[SevenNet-0 (machine-learned potential)] KAuSeO6 in P312, at 4 GPa: volume = 14.5 Å³ per atom
[r2SCAN meta-GGA] bcc iron in Im-3m: volume = 11.7 Å³ per atom; vs experiment: volume = 11.77 Å³/atom (300 K, diffraction)
[DFT (PBEsol)] Nb2TiVSe8 in C2/m, +1.5% biaxial strain in the (001) plane: volume = 20.9 Å³ per atom
[MS2] Be2LaN2Cl in P-6m2: volume = 12.7 Å³ per atom
[SevenNet-0 (machine-learned potential)] Zn6SeS2Te3 in P31m: volume = 25.4 Å³ per atom
[PET-OMAD-S (machine-learned potential)] Cd2Zn3S5 in R3m, +3.6% biaxial strain in the (0001) plane: volume = 22.3 Å³ per atom
[DFT (PBEsol)] NbTa2CN2 in P-6m2: volume = 10.8 Å³ per atom
[DFT (PBE)] ScNbH2 in Pmmm, +1.6% uniaxial strain along [100]: volume = 11.8 Å³ per atom
[DFT-LDA] NiAs-type niobium monosulfide, +3% biaxial strain in the (0001) plane: volume = 15.3 Å³ per atom; vs experiment: unstrained NbS (P63/mmc): volume = 15.42 Å³/atom (diffraction)
[PET-OMat-S (machine-learned potential)] alumotantite (aluminum tantalate), -1% uniaxial strain along [010]: volume = 10.2 Å³ per atom; vs experiment: unstrained AlTaO4 (Pbcn): volume = 10.06 Å³/atom (diffraction)
[DFT (PBE)] Ge4Si in Imma, -2% biaxial strain in the (010) plane: volume = 22.6 Å³ per atom
[DFT (PBE)] Pb6MgZnSe8 in P2/m: volume = 27.4 Å³ per atom
[DFT (PBE)] Mo2CoS4 in C2/m, -0.75% biaxial strain in the (010) plane: volume = 15.1 Å³ per atom; vs experiment: unstrained Mo2CoS4 (C2/m): volume = 15.82 Å³/atom (diffraction)
[PET-MAD-S 1.6 (machine-learned potential)] ScZnAlO4 in R3m, -1% biaxial strain in the (0001) plane: volume = 10.7 Å³ per atom
[DFT (PBEsol)] GaAlN2 in P3m1: volume = 10.9 Å³ per atom
[rVV10] CdNiCl4 in C2/m, -2.4% uniaxial strain along [010]: volume = 22.3 Å³ per atom
[DFT (PBE)] LiNbO3-type zinc metatitanate, +1.5% uniaxial strain along [1-100]: volume = 10.7 Å³ per atom
[PET-OMat-S (machine-learned potential)] cubic trimanganese tetraoxide: volume = 11.8 Å³ per atom; vs experiment: Mn3O4 (I41/amd): volume = 11.21 Å³/atom (diffraction)
[DFT (PBE)] Sn2LaTaO6 in R-3: volume = 15.8 Å³ per atom
[DFT (PBEsol)] Rb2CuBiF6 in P4/mmm: volume = 18.7 Å³ per atom
[PET-OMat-S (machine-learned potential)] In3P2As in Imm2: volume = 27.5 Å³ per atom
[PBE+U] EuCo12C6 in R-3m: volume = 9.7 Å³ per atom
[MACE-MPA-0 (machine-learned potential)] Pb2HfTiO6 in P4/mmm: volume = 13.5 Å³ per atom
[CHGNet 0.3.0 (machine-learned potential)] Zn3Cu3Si2 in Pmmm, at 8 GPa: volume = 12.6 Å³ per atom
[PET-MAD-S 1.6 (machine-learned potential)] C3GeSi6 in R3m: volume = 13.9 Å³ per atom
[DFT (PBE)] MgSnCd2O4 in C2/m, at 12 GPa: volume = 12.3 Å³ per atom
[MACE-MPA-0 (machine-learned potential)] Ti2PtPdSi4 in Pm, at 5 GPa: volume = 14.1 Å³ per atom
[MACE-MPA-0 (machine-learned potential)] RhCo3Pt in R3m: volume = 12.9 Å³ per atom
[PBE+U] K2TlV3F12 in R-3m: volume = 17.3 Å³ per atom
[DFT (PBE)] Pr2Co9Ge3 in C2/c: volume = 14.4 Å³ per atom
[r2SCAN meta-GGA] CuAl3 in Pm-3m: volume = 14.7 Å³ per atom
[r²SCAN+D3(BJ)] W2MoReS8 in P3m1: volume = 17.9 Å³ per atom